PET-OMat-S (machine-learned potential) predicts that full-Heusler MnNi₂Al has a volume of 12 Å3/atom.
SevenNet-l3i5 (machine-learned potential) predicts that NiRhAl2 (P3m1) has an elastic constant C44 of 32.83 GPa, a Poisson's ratio (Hill) of 0.373, a longitudinal acoustic velocity (polycrystalline average) of 5.100 km/s, a transverse wave speed cT in a polycrystalline solid of 2.292 km/s and a θD^el of 316.2 K.
r2SCAN+rVV10 predicts that Pb2SnNbO6 (R3m) has a volume of 14 Å3/atom.
TASK predicts that LiScAuTl (F-43m) has an electron effective mass m* of 0.71 m0.
LDA+U gives ordered Mg₀.₆Zn₀.₄Se (I-4m2) a volume of 23 Å3/atom.
PET-OMAD-S (machine-learned potential) predicts that YRuZn₂ (I4/mmm) has a Hill shear modulus of 36.14 GPa, a Young's modulus (Voigt–Reuss–Hill average) of 98.44 GPa, an elastic constant C11 of 144.8 GPa, an elastic constant C12 of 114.0 GPa, an elastic constant C13 of 95.81 GPa and an elastic constant C33 of 170.1 GPa.
GGA-PBEsol gives BaZnAgSnGe (Imm2) a density of states within about 0.2 eV of the Fermi energy of 0.308 states/eV per atom.
r2SCAN+D3(BJ)-ATM gives InAl₃P₂Sb₂ (P3m1) an electron effective mass m* of 0.23 m0.
r²SCAN gives LuInP₂O₈ (I-4m2) a longitudinal acoustic velocity (polycrystalline average) of 6.641 km/s, a transverse wave speed cT in a polycrystalline solid of 3.528 km/s and a θD^el of 523.6 K.
optB86b-vdW predicts that AgZn₂Ga (R3m) (+2.25% shear strain between [1-100] and [11-20]) has a density of states within about 0.2 eV of the Fermi energy of 0.280 states/eV per atom and a mean Fermi velocity ⟨vF⟩ of 9.900 10⁵ m/s.
r2SCAN+D4 predicts that RbK₂Cu₃P₂ (R-3m) has an orientationally averaged electronic relative permittivity εr,∞ of 6.796 and a mean long-wavelength refractive index of 2.607.
PBEsol+SOC predicts that ZrTiMn4 (F-43m) has a density of states within about 0.2 eV of the Fermi energy of 1.142 states/eV per atom, a max. atomic spin moment ms of 0.705 μ_B and a max. abs. orbital moment on a single atom of 0.007 μ_B.
HSE12s+SOC gives CaLiScIn (F-43m) a lowest optical-branch frequency at the BZ center (negative for an imaginary mode) of 130.7 cm^-1.
HSE gives CdPb3Se3Te (R3m) an E_form of -0.5 eV atom⁻¹.
r²SCAN predicts that GeC (P-6m2) (-3% biaxial strain in the (0001) plane) has a lattice parameter along the a axis of 3.124 Å, a c of 10.88 Å, a volumetric mass density of 6.115 g/cm^3, an average nearest-neighbor distance of 1.855 Å, a smallest first-neighbour distance of carbon of 1.599 Å and a maximum distance from C to its first-shell neighbors of 1.965 Å.
PET-OMAD-S+D3(BJ) (machine-learned potential) gives HgAl₄As₄Se (R3m) a volume of 23 Å3/atom.
rVV10 predicts that SbOF (P2₁) has a volumetric mass density of 5.354 g/cm^3, an average nearest-neighbor distance of 2.063 Å, a lattice parameter along the a axis of 3.760 Å, a lattice constant b of 4.180 Å, a c of 6.208 Å and an interaxial angle β in the conventional cell of 94.68 °.
r2SCAN+SOC predicts that Li₂Cu (P4/mmm) has a density of states within about 0.2 eV of the Fermi energy of 0.332 states/eV per atom.
r²SCAN predicts that PbS (P21/m) (at 3 GPa) has a lattice parameter along the a axis of 5.749 Å, a lattice constant b of 3.925 Å, a c of 9.700 Å, a volumetric mass density of 7.263 g/cm^3, an average nearest-neighbor distance of 2.711 Å and a smallest first-neighbour distance of sulfur of 2.682 Å. As measured, PbS (galena, Fm-3m) at ambient pressure has a density of 7.6 g/cm³.
r2SCAN+rVV10 gives Ni₂AlSi₂ (P-3m1) a theoretical band-gap energy of 0.0 eV.
GGA-PBEsol gives MgCdZnSe3 (P3m1) an elastic constant C13 of 36.18 GPa, an elastic constant C33 of 90.48 GPa, an elastic constant C44 of 15.03 GPa, a Poisson's ratio (Hill) of 0.349, a longitudinal acoustic velocity (polycrystalline average) of 4.024 km/s and a transverse wave speed cT in a polycrystalline solid of 1.939 km/s.
PET-OMAD-S (machine-learned potential) predicts that Ti₂TaW₅ (C2/m) (+4.5% biaxial strain in the (001) plane, other dimensions held) has a ΔE vs. the undeformed cell of 87.46 meV atom⁻¹ and a ⟨σ∥⟩ (tension positive) of 18.03 GPa.
GGA-PBEsol gives BaCuP (P6₃/mmc) (remark: without LO-TO splitting) a top zone-centre optical mode of 246 cm^-1.
PET-OMat-S (machine-learned potential) predicts that Ba₂CaTe₃ (P-3m1) has a bulk modulus B0 of 31 GPa.
mBEEF gives KNaS (P4/nmm) an E_form of -1.2 eV atom⁻¹.
MACE-MPA-0 (machine-learned potential) predicts that CaScCu₂Ga₂ (P-3m1) has a volume of 19 Å3/atom.
GGA-PBEsol predicts that IrSnTe₄ (C2/m) (remark: without LO-TO splitting) has a top zone-centre optical mode of 169 cm^-1.
r²SCAN gives Cd₄HgSSe₄ (R3m) a directional harmonic mean hole mass ⟨1/mh*⟩⁻¹ of 0.184 m0.
PET-OMAD-S (machine-learned potential) gives ordered Sn₀.₂₅Ge₀.₃₇₅Si₀.₃₇₅ (Pm) a bulk modulus B0 of 63 GPa.
r²SCAN predicts that Mg₂V₂O₇ (C2/m) (-1.5% biaxial strain in the (100) plane) has a low-frequency dielectric constant of 42. Measurements on unstrained Mg2V2O7 (P-1) find a static permittivity of 10.5 (polycrystal, microwave dielectric measurement).
HSE predicts that YIrGa₅ (P4/mmm) has a bulk modulus B0 of 98 GPa.
r²SCAN predicts that ZrTiPd (P4/nmm) (-1.6% biaxial strain in the (001) plane) has a lattice parameter along the a axis of 3.144 Å, a c of 10.87 Å, a volumetric mass density of 7.588 g/cm^3, an average nearest-neighbor distance of 2.781 Å, a smallest first-neighbour distance of zirconium of 2.952 Å and a maximum distance from Zr to its first-shell neighbors of 3.468 Å.